Simulation summary

Crystal & Space group & Functional & Remark & Enthalpy of formation [eV atom⁻¹] & experiment \\
\hline
RbS$_{2}$ & I4/mmm, no. 139 & revPBE & doubtful: it includes the strain energy of another functional's geometry & -0.4 & - \\
RhIrAl2 & P4/mmm & GGA-PBEsol & - & -1.0 & - \\
Al$_{4}$PN$_{3}$ & R3m, no. 160 & LDA & doubtful: it includes the strain energy of another functional's geometry & -1.2 & - \\
SbCuS$_{2}$ & P3m1, no. 156 & GGA-PBE & - & -0.2 & SbCuS2 (Pnma): formation enthalpy = -126.9 kJ/mol (powder, 298 K, EMF with a Cu+ solid electrolyte) \\
InAl$_{2}$N$_{2}$Sb & I-4m2, no. 119 & GGA-PBE & - & -0.1 & - \\
NiSn$_{2}$ & P-3m1, no. 164 & RPBE & - & 0.0 & - \\
ScLiGe & P6$_{3}$mc, no. 186 & GGA-PBEsol & - & -0.7 & - \\
W$_{3}$Ta$_{2}$ & R-3m, no. 166 & GGA-PBEsol & - & -0.1 & - \\
In2Al2P3As & P3m1 & LDA & - & -0.4 & - \\
LaPb$_{3}$ & Pm-3m, no. 221 & LDA & - & -0.5 & formation enthalpy = -229.3 kJ/mol (300 K, direct isoperibol calorimetry) \\
wurtzite cadmium sulfide & - & LDA & doubtful: it includes the strain energy of another functional's geometry & -0.7 & formation enthalpy = -149 kJ/mol (298 K) \\
InGaN2 & R3m & GGA-PBE & - & -0.1 & - \\
B2 TaMo & - & GGA-PBE & - & -0.2 & - \\
Mo2ZrCN2 & P3m1 & r²SCAN & - & -0.6 & - \\
Mg$_{3}$ZnSe$_{4}$ & Cm, no. 8 & PBE+D3 & - & -1.1 & - \\
Cs$_{4}$I$_{3}$Br & Im-3m, no. 229 & GGA-PBEsol & - & -1.7 & - \\